First-principles data

- L12 Ni3Pd: WC magnetic moment 0.60 μB/atom [measured: Ni0.75Pd0.25 (alloy, Fm-3m): saturation moment per atom 0.59 μB]
- Mg7Mn5O12 (P3m1): PBE+U magnetic moment 0.21 μB/atom